DFT results

Compound, Symmetry, expt., Method, Remark, Result
Pt2MnGa, I4/mmm, -, r2SCAN meta-GGA, -, maximum local magnetic moment 3.99 μB; net magnetization 0.87 T; magnitude of the spin polarisation P at the Fermi energy 18 %; energetic preference for ferromagnetism over the lowest-lying alternative ordering 48 meV per magnetic atom
SrPb3S4, Pm-3m, -, r²SCAN+rVV10, -, volume per atom 26.4 Å^3/atom
sodium lead oxide (Na₆PbO₅), I4mm, -, HSE06 hybrid DFT, -, net spin moment 0.00 μB/atom
sodium hafnate, Immm, -, HSE06 hybrid DFT, -, net spin moment 0.00 μB/atom
SnI₂F₂, Cmce, -, r²SCAN+rVV10, -, calculated band gap 0.71 eV
barium cerium tin oxide (Ba₂CeSnO₆), C2/m, -, r2SCAN meta-GGA, -, mass per unit volume 6.67 g/cm3; cohesive energy per atom 5.81 eV/atom
neptunium iron silicide (NpFeSi₂), Cmcm, -, r2SCAN meta-GGA, -, volume per atom 16.9 Å^3/atom
ordered YAs₀.₂₅P₀.₇₅, R3̄m, -, r²SCANh, -, E_f -1.89 eV/atom
potassium sodium nitride (K₂NaN), Fm3̄m, -, r2SCAN meta-GGA, -, net spin moment 0.00 μB/atom
lithium carbonate, Cmc2₁, -, r2SCAN meta-GGA, -, ion-clamped dielectric constant (r²SCAN) 2.40
cubic perovskite CsCaBr3, Pm-3m, -, r²SCAN+rVV10, -, E_f -2.26 eV/atom
tantalum ruthenium beryllium arsenide (Ta₂Ru₄BeAs), P4/mmm, -, r2SCAN meta-GGA, -, B0 247 GPa
RbFeTe2, Cccm, -, r²SCAN+rVV10, -, energetic preference for ferromagnetism over the lowest-lying alternative ordering -356 meV per magnetic atom
magnesium iron oxide (MgFeO₃), R3, -, r²SCAN+U, -, net spin moment 0.80 μB/atom
YGe3, Cmmm, -, r2SCAN meta-GGA, -, E_f -0.47 eV/atom
europium zirconium niobium oxide (Eu₂ZrNb₂O₁₀), I4₁/a, -, r2SCAN meta-GGA, the magnetic order is undecided, net spin moment 0.80 μB/atom
chalcopyrite copper gallium sulfide, -, density 4.35 g/cm³ (chalcopyrite), r2SCAN meta-GGA, -, mass per unit volume 4.41 g/cm3; decomposition energy (negative if stable) -69 meV/atom; cohesive energy per atom 3.86 eV/atom
cesium potassium lanthanum arsenide (Cs₂KLaAs₂), Ibam, -, r2SCAN meta-GGA, -, mass per unit volume 3.92 g/cm3; decomposition energy (negative if stable) 8 meV/atom; cohesive energy per atom 2.88 eV/atom
NaHSe, P21/m, -, HSE06 hybrid DFT, -, calculated Eg^dir 3.57 eV
potassium copper aluminum fluoride (K₄Cu₄AlF₁₅), Pm, -, r2SCAN meta-GGA, -, maximum local magnetic moment 0.74 μB; net magnetization 0.00 T; energetic preference for ferromagnetism over the lowest-lying alternative ordering -68 meV per magnetic atom
perovskite calcium ferrate(IV), Pnma, "ordered moment 3.5 μB (for Fe, the larger of two Fe moments, in a spiral model, at 15 K, by neutron diffraction, on a powder)", r2SCAN meta-GGA, the magnetic order is undecided, maximum local magnetic moment 3.44 μB; net magnetization 0.00 T; magnitude of the spin polarisation P at the Fermi energy 0.0 %; energetic preference for ferromagnetism over the lowest-lying alternative ordering -2 meV per magnetic atom
NiRhP, P-62m, -, r2SCAN meta-GGA, -, net spin moment 0.00 μB/atom
lanthanum nickel boride (La₂Ni₅B₄), C2/m, volume 13.41 Å³/atom (diffraction), r2SCAN meta-GGA, -, volume per atom 12.6 Å^3/atom
Fr5Zr2Br2F11, I4/mmm, -, r2SCAN meta-GGA, -, net spin moment 0.00 μB/atom